Simulation summary

DFT (PBEsol) run on MnFePtCo in No. 99, ε_biax = +1.2% in the (100) plane (remark: doubtful) finished: mean density of states in a window of roughly ±0.4 eV centred on E_F = 0.960 states/eV per atom, largest local magnetic moment (spin contribution) = 3.192 μ_B, strain energy = 3.631 meV/atom, average in-plane stress (tensile positive) = 4.000 GPa
DFT (PBE) run on NbSi7C8 in No. 160 finished: mean density of states in a window of roughly ±0.4 eV centred on E_F = 0.155 states/eV per atom
DFT (PBE) run on Hf2VRu3As3 in No. 46 finished: ΔH_f = -0.61 eV/atom
vdW-DF-cx run on HfW3C2 in No. 194 finished: mean density of states in a window of roughly ±0.4 eV centred on E_F = 0.726 states/eV per atom
DFT (PBE) run on stannite Cu2CdSnSe4 in I-42m, +1% biaxial strain in the (001) plane finished: cell volume per atom = 25.5 A^3/atom [expt.: unstrained Cu2CdSnSe4 (I-42m): volume 24.26 Å³/atom (diffraction)]
PET-MAD-S 1.6+D3(BJ) (machine-learned potential) run on Ca2ZrSnO6 in No. 123, at 2.5 gigapascals finished: cell volume per atom = 13.1 A^3/atom
DFT (PBE) run on Li2TaNbO6 in No. 225 finished: ρ = 5.141 g/cc, mean nearest-neighbor separation = 2.141 Å, a = 7.914 Å, mean distance d_avg of the 12 nearest atoms from the Li site = 2.798 Å
r2SCAN meta-GGA run on Ta2Se3 in No. 11 finished: ρ = 9.754 g/cc, mean nearest-neighbor separation = 2.576 Å, a = 6.623 Å, b lattice parameter = 3.427 Å, cell length c = 9.278 Å, β angle of the conventional unit cell = 104.5 deg [expt.: density 10.04 g/cm³ (Mo2S3 type, X-ray density, X-ray diffraction), a = 6.495, b = 3.408, c = 9.206 Å (cell quoted from ICSD 42982, on the paper's own axes)]